Computed values

| formula | symmetry | case | method | remark | result | observed |
|---|---|---|---|---|---|---|
| CaH6N3Rb | C2/c | - | DFT-LDA | - | calculated max. energy gap near E_F 1.838 eV; calculated HOMO-LUMO energy gap ΔE_HL 1.838 eV | - |
| tribarium silicate | I4/mcm | molybdenum at the silicon position (Mo_Si), 1 in 4 | HSE06 hybrid DFT | - | calculated max. energy gap near E_F 1.737 eV; calculated HOMO-LUMO energy gap ΔE_HL 1.707 eV; M_tot per cell 2 μ_B | - |
| Br3Cs4H | Cmmm | - | B3LYP | - | calculated max. energy gap near E_F 4.502 eV; calculated HOMO-LUMO energy gap ΔE_HL 4.502 eV | - |
| F6SnTi | C2/c | - | HSE12s | - | calculated max. energy gap near E_F 4.200 eV; calculated HOMO-LUMO energy gap ΔE_HL 4.200 eV | - |
| chalcopyrite magnesium silicon arsenide | I-42d | tellurium at the silicon position (Te_Si), 1 in 8 | HSEsol | - | calculated max. energy gap near E_F 0.613 eV; calculated HOMO-LUMO energy gap ΔE_HL 0.340 eV | undoped MgSiAs2 (I-42d): band gap = 1.83 eV |
| TlCr5S8 | C2/m | - | HSE06 hybrid DFT | not the ground state | calculated max. energy gap near E_F 1.621 eV; calculated HOMO-LUMO energy gap ΔE_HL 1.621 eV; largest atomic spin magnetic moment 2.982 μ_B | - |
| dicalcium stannate | Pbam | - | CAM-B3LYP | - | calculated max. energy gap near E_F 7.559 eV; calculated HOMO-LUMO energy gap ΔE_HL 7.559 eV | band gap = 5.05 eV |
| germanium(IV) oxide | Ima2 | bismuth at the germanium position (Bi_Ge), 1 in 12 | DFT (PBEsol) | - | calculated max. energy gap near E_F 2.286 eV; calculated HOMO-LUMO energy gap ΔE_HL 0.515 eV | undoped GeO2 (rutile, P42/mnm): band gap = 4.68 eV (10 K, optical absorption) |
| BeHg3S4 | I-42m | bismuth at the mercury position (Bi_Hg) (site 1 of 2), 1 in 24 | HSE06 hybrid DFT | doubtful: the k-mesh, or the interpolation on it, may be too coarse | calculated max. energy gap near E_F 1.470 eV | - |
| MgO3Zn2 | Amm2 | copper at the zinc position (Cu_Zn) (site 3 of 4), 1 in 8 | DSH | doubtful: the k-points may have missed a band edge, or a crossing of bands | calculated max. energy gap near E_F 4.523 eV; calculated HOMO-LUMO energy gap ΔE_HL 4.523 eV | MgO3Zn2 (alloy, P63mc): band gap = 3.99 eV (film, optical transmission) |
| ordered Cd0.875Zn0.125S0.25Se0.75 | Pm | - | DFT-LDA | - | calculated max. energy gap near E_F 0.387 eV; calculated HOMO-LUMO energy gap ΔE_HL 0.387 eV | - |
| MnAlSi | Pnma | - | HSE12 | - | calculated max. energy gap near E_F 2.415 eV; calculated HOMO-LUMO energy gap ΔE_HL 2.415 eV | - |
| Cd3Zn2SSe4 | Cm | neutral Cd vacancy (next to 3 S and 1 Se), 30-atom cell | r2SCAN+D3(BJ)-ATM | doubtful: the moment doesn't fit the electron count, so bands are partly filled on this k-mesh | calculated max. energy gap near E_F 1.286 eV; calculated HOMO-LUMO energy gap ΔE_HL 0.000 eV | - |
| AlLa3S7Zn | P63 | - | HSE06 hybrid DFT | - | calculated max. energy gap near E_F 3.305 eV; calculated HOMO-LUMO energy gap ΔE_HL 3.305 eV | - |
| FrHgLiSe2 | I-4m2 | - | HSE06 hybrid DFT | - | calculated max. energy gap near E_F 1.602 eV; calculated HOMO-LUMO energy gap ΔE_HL 1.602 eV | - |
| delafossite silver indium oxide | R-3m | yttrium at the indium position (Y_In), 1 in 7 | TM | - | calculated max. energy gap near E_F 0.681 eV; calculated HOMO-LUMO energy gap ΔE_HL 0.681 eV | undoped AgInO2 (3-layer polytype, R-3m): band gap = 2.05 eV (powder, diffuse reflectance) |
| ordered Rb1.5Na0.5WO4 | P-3m1 | selenium at the oxygen position (Se_O) (2-fold site), 1 in 24 | HSE06 hybrid DFT | - | calculated max. energy gap near E_F 4.881 eV; calculated HOMO-LUMO energy gap ΔE_HL 4.881 eV | - |
| theta-aluminum(III) oxide | - | scandium at the aluminum position (Sc_Al) (6-fold site), 1 in 24 | DSH | - | calculated max. energy gap near E_F 8.559 eV; calculated HOMO-LUMO energy gap ΔE_HL 8.559 eV | undoped Al2O3 (θ, C2/m): band gap = 7.4 eV |
| CdPbSeTe | R3m | sulfur at the tellurium position (S_Te), 1 in 7 | HSE06 hybrid DFT | - | calculated max. energy gap near E_F 1.990 eV; calculated HOMO-LUMO energy gap ΔE_HL 1.990 eV | - |
| černýite (copper cadmium tin sulphide) | - | platinum at the tin position (Pt_Sn), 1 in 5 | HSE06 hybrid DFT | - | calculated max. energy gap near E_F 0.344 eV; calculated HOMO-LUMO energy gap ΔE_HL 0.344 eV | undoped Cu2CdSnS4 (tetragonal, I-42m): band gap = 1.38 eV |
| AsKO6Se | P312 | neutral oxygen-site vacancy (V_O), 27-atom cell | MGGAC | - | calculated max. energy gap near E_F 3.266 eV; calculated HOMO-LUMO energy gap ΔE_HL 3.266 eV | - |
| AsS | P212121 | Cl substituting for S (site 1 of 2), 1 in 16 | HSE06+D3(BJ) | - | calculated max. energy gap near E_F 0.924 eV; calculated HOMO-LUMO energy gap ΔE_HL 0.000 eV | undoped AsS (realgar, P21/c): band gap = 2.5 eV |
| AgCNO | P21/m | - | r2SCAN+D3(BJ) | - | calculated max. energy gap near E_F 3.360 eV; calculated HOMO-LUMO energy gap ΔE_HL 3.360 eV | - |
| S6TeZn7 | Cm | neutral sulfur-site vacancy (V_S) (site 1 of 6), 42-atom cell | MS1 | - | calculated max. energy gap near E_F 1.431 eV; calculated HOMO-LUMO energy gap ΔE_HL 1.431 eV | - |